crystal & space group & system & measured & functional & remark & result \\
\hline
MgVI$_{4}$ & - & I$_{\mathrm{V}}^{0}$ center in a sheet, 36 atoms/cell & - & DFT (PBEsol) & - & ionization energy 4.65 eV \\
Au$_{5}$Cu$_{4}$Al & P4/mmm & Hg$_{\mathrm{Au}}$ center (next to 2 Au and 8 Cu), substituted fraction x = 1/20 & - & SCAN+rVV10 & doubtful: it includes the strain energy of another functional's geometry & substitution energy 0.46 eV \\
Ca$_{3}$Hf$_{2}$TaN$_{6}$ (100) surface & C2/m & d$_{slab}$ = 20.8 Å & - & hybrid DFT (HSE06) & doubtful: it includes the strain energy of another functional's geometry & surface energy 1.09 J/m² \\
RbMo3Se3(0001) surface & No. 176 & film 8.9 angstroms in thickness & - & DFT (r2SCAN) & - & surface energy 0.89 J/m² \\
RbSrSb & P4/nmm & (100) surface, 8.4 Å film & - & DFT-LDA & - & ionization energy 3.46 eV \\
PdFeCu$_{3}$Ni$_{2}$ & P1 & - & - & hybrid DFT (HSE06) & - & density of states within about 0.4 eV of the Fermi level 0.294 states/eV per atom; spin polarisation near the Fermi level -24.20 %; largest spin moment on one atom 3.417 μB \\
Cu2HgSiSe4 & I-42m & - & - & DFT (r2SCAN) & - & lattice constant a 5.754 Å; lattice constant c 10.88 Å \\
InAl$_{2}$BAs$_{4}$ (11$\bar{2}$0) surface & R3m & d$_{slab}$ = 7.9 Å & - & DFT (r2SCAN) & - & calculated smallest direct gap 1.373 eV \\
Lu5ScSe4S4 & P1 & - & - & DFT (r2SCAN) & - & density of states within about 0.4 eV of the Fermi level 0.254 states/eV per atom; energy of mixing from Sc3Se2S2 and Lu3Se2S2 in the C2/m structure 0.230 meV/atom \\
rock-salt NpSe & - & - & ordered moment 1.3 μB (for Np) & DFT (PBEsol) & - & density of states within about 0.2 eV of the Fermi level 3.543 states/eV per atom; mean Fermi velocity 1.011 10⁵ m/s; spin polarisation near the Fermi level 84.53 %; largest spin moment on one atom 3.595 μB \\
Bi$_{2}$Sb$_{2}$S$_{3}$Se$_{3}$ & - & P$_{\mathrm{Sb}}$ center (6-fold site) in a sheet, substituted fraction x = 1/12 & - & DFT (r2SCAN) & doubtful: it includes the strain energy of another functional's geometry & substitution energy 0.70 eV \\
KLiNb$_{2}$O$_{6}$ & R3 & - & - & M08-SO & - & calculated band gap 8.85 eV \\
Cu$_{5}$Zn$_{2}$Al & - & (100) surface slab, film thickness ca. 7 Å, Miller indices {110} in the underlying tetragonal lattice, Sn substitution at the outermost Al positions & - & hybrid DFT (HSE06) & doubtful & density of states within about 0.2 eV of the Fermi level 0.266 states/eV per atom \\
WMo$_{2}$AlN$_{4}$ (11$\bar{2}$0) surface & P3m1 & d$_{slab}$ = 7.4 Å & - & r²SCAN+SOC & doubtful: it includes the strain energy of another functional's geometry & surface energy 1.38 J/m² \\
Sc$_{2}$Se$_{3}$ (010) surface & P2$_{1}$/m & d$_{slab}$ = 13.3 Å & bulk Sc2Se3 (Fddd): band gap 2.13 eV & HISS & - & calculated smallest direct gap 2.473 eV \\
AgIn$_{4}$ & I4/m & - & - & hybrid DFT (HSE06) & doubtful: it includes the strain energy of another functional's geometry & formation energy 0.03 eV per atom \\
Rb$_{2}$KInF$_{6}$ & I4/m & Pb$_{\mathrm{In}}$ center, substituted fraction x = 1/4 & - & evGW0@r²SCAN & doubtful & calculated widest gap near the Fermi level 3.902 eV \\
Pb$_{4}$AsI$_{5}$ & P$\bar{1}$ & V$_{\mathrm{Pb}}^{0}$ center (next to 1 As and 5 I), 30 atoms/cell & - & DD-RSH-CAM & doubtful & net spin moment of the cell 0.000 μB \\
Sc$_{5}$Pd$_{2}$Au & I4/mcm & - & - & vdW-DF-C09 & - & density of states within about 0.4 eV of the Fermi level 1.184 states/eV per atom \\
Ti$_{2}$InS & R$\bar{3}$m & Br$_{\mathrm{S}}$ center, 14.3% Br substitution & - & DFT (PBEsol) & - & density of states within about 0.4 eV of the Fermi level 0.827 states/eV per atom \\
half-Heusler TiRhSb (110) surface & F$\bar{4}$3m & d$_{slab}$ = 10.7 Å & - & DFT (PBEsol) & - & surface energy 1.78 J/m² \\
MgSn$_{5}$Te$_{6}$ (010) surface & C2/m & d$_{slab}$ = 13.2 Å & - & PET-OMAD-S (machine-learned potential) & - & surface energy 0.33 J/m² \\
CaNbO$_{3}$ (11$\bar{2}$0) surface & R3c & d$_{slab}$ = 11.1 Å & - & HISS & doubtful: it includes the strain energy of another functional's geometry & surface energy 1.11 J/m² \\
CrPdP (10$\bar{1}$0) surface & P$\bar{6}$2m & d$_{slab}$ = 5.5 Å & - & HISS & - & work function 4.31 eV \\
LiSc2RuO6 & P21/c & Ca substituting for Sc, 1 in 8 & - & r²SCAN+D3(BJ) & not the ground state; doubtful: it includes the strain energy of another functional's geometry & substitution energy 3.03 eV \\
hexagonal VB$_{2}$ & - & Ni$_{\mathrm{V}}$ center, substituted fraction x = 1/8 & - & DFT-LDA & - & density of states within about 0.4 eV of the Fermi level 0.404 states/eV per atom \\
CaZnF$_{5}$ & C2/c & Al$_{\mathrm{Zn}}$ center, substituted fraction x = 1/4 & - & MACE-MPA-0 (machine-learned potential) & - & substitution energy -7.78 eV \\
Sc3Rh2In3 & P-62m & Ag substituting for Rh, 1 in 6 & - & hybrid DFT (HSE06) & doubtful & substitution energy 1.36 eV \\
Nb$_{4}$ZnSnC$_{2}$ (11$\bar{2}$0) surface & P$\bar{6}$m2 & d$_{slab}$ = 6.3 Å & - & hybrid DFT (HSE06) & - & work function 3.72 eV \\
CaPtAuAl$_{2}$ & P4/nmm & Ca$_{\mathrm{Au}}^{0}$ center, 30-site supercell, all Δμ = 0 relative to the elemental phases & - & hybrid DFT (HSE06) & doubtful: it includes the strain energy of another functional's geometry & formation energy 1.68 eV \\
Y5Ag & P4/mmm & (101) surface, 13.6 Å film & - & DFT (PBEsol) & - & surface energy 1.20 J/m² \\
1T-TaS$_{2}$ & P$\bar{3}$m1 & Zn$_{\mathrm{Ta}}$ center, 11.1% Zn substitution & - & rVV10 & - & density of states within about 0.4 eV of the Fermi level 0.415 states/eV per atom \\